PBE predicts that a neutral N interstitial in rock-salt ZrN (Fm-3m) (32-atom cell) has a DOS within ~0.4 eV of E<sub>F</sub> of 0.310 states/eV per atom. SevenNet-0 (machine-learned potential) predicts that Ta3WMo2 (Amm2) has a polycrystalline transverse sound velocity of 1.526 km/s and a Debye temperature Θ<sub>D</sub> from the average sound velocity of 200.5 K. PET-OMAD-S (machine-learned potential) gives Zr substituting for Y in YRu3B2 (Cmmm) (under -1.6% of biaxial strain in the (10-10) plane, 1 in 6) a substitution energy of 0.09 eV. Experimentally, bulk In (I4/mmm) has a band gap of 0 eV (a metal, no gap). MS2 predicts that a (1 0 1)-oriented bct indium metal surface (12.9 Å thin film) has a theoretical band gap of 0.00 eV.